First-principles data

Cs2Cu2ZrTe4 (space group C222), (001) in-plane biaxial strain of -0.75%; revM11; computed energy band gap: 6.22 eV
Ga5PAs2Sb2 (space group I-4m2); DFT (PBEsol) (remark: doubtful: the gap is so narrow that the bands may be crossed or inverted); computed energy band gap: 0.05 eV
ZrCrIr6 (space group P4/mmm); DFT (PBEsol); computed energy band gap: 0.00 eV
CuAgBi2O4 (space group P1); MGGAC; computed energy band gap: 0.25 eV
TiZr3S6Se2 (space group R-3m); DFT (PBEsol); computed energy band gap: 0.00 eV
Li2WS4 (space group I-42m); HSE06 hybrid DFT; computed energy band gap: 2.60 eV
BaSrLaTaO6 (space group Cm); GW (G0W0 from r2SCAN); computed energy band gap: 5.29 eV
CuSi (space group F-43m); OFR2; computed energy band gap: 0.00 eV
Na3SbF6 (space group R3); DFT (PBEsol); computed energy band gap: 4.08 eV
ZnHfO3 (space group R3c); TASK; computed energy band gap: 5.45 eV
Cu2SiSe3 (space group Cc), +0.75% biaxial strain in the (010) plane; B3LYP; computed energy band gap: 1.67 eV
Al3BAs4 (space group R3m); HSE06 hybrid DFT; computed energy band gap: 1.14 eV
Rb2Cu2STe (space group Amm2); HSE06 hybrid DFT; computed energy band gap: 2.53 eV
CsRb2CdF5 (space group Immm), (100) in-plane biaxial strain of -2.25%; HSE06 hybrid DFT; computed energy band gap: 6.40 eV
Ca2Pd2InSn3 (space group Cm); DFT (PBEsol); computed energy band gap: 0.00 eV
Cd7ZnS7Se (space group R3m); DFT (PBEsol); computed energy band gap: 1.00 eV
ZnCu7 (space group Fm-3m); BEEF-vdW; computed energy band gap: 0.00 eV
W2SSe3 (space group Imm2); rev-vdW-DF2; computed energy band gap: 0.94 eV
delafossite PdCoO2 (space group R-3m); rev-vdW-DF2; computed energy band gap: 0.00 eV [expt.: band gap = 0 eV (a metal, no gap)]
ordered Hg0.4Zn0.6Te (space group I-4m2), +3% biaxial strain in (001), no Poisson relaxation; r2SCAN meta-GGA; computed energy band gap: 0.42 eV
LiSr2AgO4 (space group P4/mmm); GW (G0W0 from LDA); computed energy band gap: 2.39 eV
ZrSiO4 (space group Cmmm); vdW-DF3-opt1; computed energy band gap: 1.42 eV [expt.: ZrSiO4 (I41/amd): band gap = 7.1 eV (estimate from synchrotron-excited luminescence spectra)]
Ba2PtCuSb2 (space group P-6m2); HSE06 hybrid DFT; computed energy band gap: 0.00 eV
CuGePSe (space group R3m), +1.5% biaxial strain in (10-10), no Poisson relaxation; r2SCAN-L; computed energy band gap: 0.00 eV
kesterite CdCu2GeSe4; DFT (PBEsol); computed energy band gap: 0.00 eV [expt.: CdCu2GeSe4 (I-42m): band gap = 1.14 eV (powder, external quantum efficiency edge)]
Pb7SnSe8 (space group Fm-3m); GW (G0W0 from r2SCAN); computed energy band gap: 0.17 eV
W2S3 (space group P2_1/m); WC; computed energy band gap: 0.00 eV
PtZrSnSe6 (space group P312), at the lattice parameters of HfZrSnSe6; HSE06 hybrid DFT; computed energy band gap: 1.08 eV
NbWMo2Rh2 (space group Imm2); HSEsol; computed energy band gap: 0.00 eV
SnO (space group Pmn21), -0.5% biaxial strain in the (100) plane; RS-DDH; computed energy band gap: 2.11 eV [expt.: unstrained SnO (P4/nmm): band gap = 0.7 eV (indirect, approximate)]
OsTlBr6 (space group R-3m); GW (G0W0 from r2SCAN); computed energy band gap: 1.52 eV
Cs2ZnSi (space group Cmcm); HSEsol+SOC; computed energy band gap: 0.92 eV